PrMn2Si2 (I4/mmm): calculated and measured properties

Lattice constant a: calculated: DFT-PBEsol 3.897 Å | measured: 4.02 Å (diffraction); 4.019 Å (diffraction); 4.03 Å (ThCr2Si2 type, powder, 293 K, neutron diffraction)
Lattice constant c: calculated: DFT-PBEsol 10.2 Å | measured: 10.559 Å (ThCr2Si2 type, powder, 293 K, neutron diffraction); 10.551 Å (diffraction); 10.548 Å (diffraction); 10.557 Å (X-ray diffraction)
Density: calculated: DFT-r2SCAN 5.65 g/cm³; DFT-PBE 6.08 g/cm³; DFT-PBEsol 6.58 g/cm³ | measured: 5.94 g/cm³ (ThCr2Si2 type, powder, 293 K, from lattice constants, neutron diffraction)
Volume: calculated: MACE-MPA-0 (machine-learned potential) 16.97 Å³/atom; DFT-PBE 16.76 Å³/atom; DFT-r2SCAN 18.05 Å³/atom; DFT-PBEsol 15.49 Å³/atom | measured: 17.05 Å³/atom (diffraction); 17.04 Å³/atom (diffraction)